DFT results

CoCl2·2H2O (Immm, No. 71) was studied in PBE, where its net magnetic moment equals 0.00 μB per atom. In experiments on CoH4(ClO)2 (C2/m), the saturation moment per atom is 0.3333 μB (in a saturating field, 4 K, magnetization). BaNi2(AsO4)2 (R-3, No. 148) was studied in r2SCAN, where its net magnetic moment equals 0.00 μB per atom. Within r2SCAN, Ca4Ir7Ge6 (Im-3m, No. 229) is found to have a net magnetic moment of 0.00 μB per atom. Within r2SCAN+D4, (SeOCl2)2(Cl2) (P-1) is found to have a net magnetic moment of 0.00 μB per atom.